Computed values

We ran HSE06 on SnWO4 in Pnna and found that its calculated least direct gap is 2.41 eV, its density is 7.31 g/cm³ and its energy above competing phases is 11 meV/atom. Experimentally, SnWO4 (β, P213) has an optical gap of 2.91 eV (powder, microcubes).

We ran r²SCAN+rVV10 on Li5BiO in Pnma and found that its calculated least direct gap is 1.60 eV.

We ran HSE06 on chalcopyrite copper aluminum ditelluride and found that its calculated least direct gap is 2.20 eV. In the lab, it shows a band gap of 2.06 eV.

When Sr2RhO5 in Pna2_1 is calculated with HSE06, the calculated least direct gap is 1.61 eV.

When NaCaFe2Te4 in P2/m is calculated with r²SCAN, the calculated least direct gap is 0.07 eV.

We ran HSE06 on NaRa4B3N6 in Im-3m and found that its calculated least direct gap is 3.74 eV.

When Cs26B2P6Te7 in P-3 is calculated with HSE06, the calculated least direct gap is 0.99 eV.

We ran r²SCAN+rVV10 on SiTeSe in P2_1/c and found that its calculated least direct gap is 1.62 eV.

When GaNbWO6 in Cmmm (no spin) is calculated with r²SCAN, the calculated least direct gap is 0.37 eV.

When B2As in C2/m is calculated with HSE06, the calculated least direct gap is 2.34 eV.

We ran HSE06 on FeCN3H6S2 in C2/m and found that its calculated least direct gap is 3.00 eV.

When Mg3FeRu3Sb2TeO20 in Cmm2 is calculated with HSE06, the calculated least direct gap is 0.98 eV.

When In2AlO4 in R-3m is calculated with r²SCAN, the calculated least direct gap is 1.16 eV.

When HfSi2O6 in C2/c is calculated with HSE06, the calculated least direct gap is 7.53 eV.

When Sc2GaTiO6 in Pna21 is calculated with HSE06, the calculated least direct gap is 2.63 eV and the density is 4.35 g/cm³.

We ran r²SCAN on ordered Ga0.2Al0.8N in P2_1 and found that its calculated least direct gap is 4.32 eV.

When Y2Mn2O5 in Pnnm is calculated with HSE06, the calculated least direct gap is 2.76 eV and the density is 4.98 g/cm³.

We ran r²SCAN+U on melilite Sr2FeSi2O7 and found that its calculated least direct gap is 2.49 eV.

When Cu2MnGeO4 in Pmn2_1 is calculated with r²SCAN+U, the calculated least direct gap is 0.52 eV.

When layered lithium chromium oxide in R-3m is calculated with r²SCAN+U, the calculated least direct gap is 3.47 eV.

We ran r²SCAN+rVV10 on ZnRh2SnO6 in Cm and found that its calculated least direct gap is 0.94 eV.

When BiSbS3 in Pnma is calculated with HSE06+D3, the calculated least direct gap is 1.62 eV, the density is 6.09 g/cm³ and the energy above competing phases is 2 meV/atom.

We ran HSE06 on KCuS in I4/mmm and found that its calculated least direct gap is 3.10 eV.

When Ba3RuNb4O14F in P4bm is calculated with r²SCAN, the calculated least direct gap is 0.49 eV and the calculated band gap with spin-orbit coupling is 0.34 eV.

We ran HSE06 on La2CuTiO6 in C2/c and found that its calculated least direct gap is 3.25 eV, its density is 6.33 g/cm³ and its energy above competing phases is 75 meV/atom.

When BaSnSb2S6 in R-3 is calculated with r²SCAN, the calculated least direct gap is 1.83 eV.

When AuWSe3 in P2_1/m is calculated with r²SCAN+rVV10, the calculated least direct gap is 0.68 eV.

We ran HSE06 on ZnWN2 in R3m and found that its calculated least direct gap is 2.53 eV.

We ran r²SCAN on Ta3Fe3BiSb2 in P3m1 and found that its calculated least direct gap is 1.26 eV.

When CdTiN2 in Pna2_1 is calculated with HSE06, the calculated least direct gap is 3.56 eV and the calculated band gap with spin-orbit coupling is 3.05 eV.

We ran HSE06 on KSbSeS in P21/m and found that its calculated least direct gap is 0.64 eV and its calculated band gap with spin-orbit coupling is 0.56 eV.

When LaCoInO5 in R-3 is calculated with r²SCAN+U, the calculated least direct gap is 1.22 eV.